DFT results

AgInSTe [R3m] by GGA-PBEsol -> lattice constant a 3.961 Å, lattice constant c 19.93 Å, density 7.036 g/cm³, mean distance to the nearest neighbour 2.758 Å
YSc4N5 [R-3m], (10-10) biaxial strain, ε = -0.8% by GGA-PBEsol -> lattice constant a 3.218 Å, lattice constant c 39.06 Å, density 4.847 g/cm³, mean distance to the nearest neighbour 2.250 Å, shortest distance from Y to its first shell of neighbours 2.343 Å, longest distance from Y to its first shell of neighbours 2.351 Å
cubic SrSnO3 [Pm-3m], [111] axis strained uniaxially by -1% by GGA-PBE -> lattice constant a 4.106 Å, density 6.103 g/cm³, mean distance to the nearest neighbour 2.220 Å, shortest distance from Sr to its first shell of neighbours 2.891 Å, longest distance from Sr to its first shell of neighbours 2.915 Å, mean transverse strain 0.265 % [measured: unstrained SrSnO3 (orthorhombic, Pnma): density 6.56 g/cm³ (powder, X-ray density)]
high-temperature clinoenstatite (MgSiO3) [C2/c] by GGA-PBE -> lattice constant a 10.18 Å, lattice constant b 8.836 Å, lattice constant c 5.367 Å, density 2.994 g/cm³, mean distance to the nearest neighbour 1.710 Å, β of the conventional cell 112.7 ° [measured: MgSiO3 (high clinoenstatite (triclinic)): density 3.075 g/cm³ (298 K)]
BeAu2 [I4/mmm] by GGA-PBE -> lattice constant a 2.906 Å, lattice constant c 10.39 Å, density 15.25 g/cm³, mean distance to the nearest neighbour 2.525 Å
TiTaGe2Si2 [F222], +0.8% biaxial strain in the (001) plane by DFT-LDA -> lattice constant a 4.870 Å, lattice constant b 8.410 Å, lattice constant c 8.643 Å, density 8.073 g/cm³, mean distance to the nearest neighbour 2.565 Å, shortest distance from Ta to its first shell of neighbours 2.597 Å
Al3V3As8 [P-6] by GGA-PBEsol -> lattice constant a 9.866 Å, lattice constant c 3.742 Å, density 4.385 g/cm³, mean distance to the nearest neighbour 2.398 Å
Sn3SiO8 [R-3] by GGA-PBEsol -> lattice constant a 6.907 Å, lattice constant c 8.818 Å, density 7.003 g/cm³, mean distance to the nearest neighbour 1.905 Å, shortest distance from Si to its first shell of neighbours 1.833 Å, longest distance from Si to its first shell of neighbours 1.833 Å
Cs2PtC2 [P-3m1] by GGA-PBEsol -> lattice constant a 5.598 Å, lattice constant c 5.198 Å, density 5.708 g/cm³, mean distance to the nearest neighbour 2.214 Å [measured: a = 5.63, c = 5.229 Å (diffraction)]
cubic ZrO2 [Fm-3m] by GGA-PBE -> lattice constant a 5.102 Å, density 6.163 g/cm³, mean distance to the nearest neighbour 2.209 Å, shortest distance from Zr to its first shell of neighbours 2.209 Å, longest distance from Zr to its first shell of neighbours 2.209 Å [measured: a = 5.065 Å (cubic), density 6.09 g/cm³ (cubic, theoretical (fully dense))]
HfMoCSi [R3m] by GGA-PBEsol -> lattice constant a 3.185 Å, lattice constant c 19.06 Å, density 9.357 g/cm³, mean distance to the nearest neighbour 2.277 Å
Al4PSb3 [Pmm2] by GGA-PBEsol -> lattice constant a 4.234 Å, lattice constant b 8.491 Å, lattice constant c 5.968 Å, density 3.902 g/cm³, mean distance to the nearest neighbour 2.526 Å, shortest distance from Sb to its first shell of neighbours 2.639 Å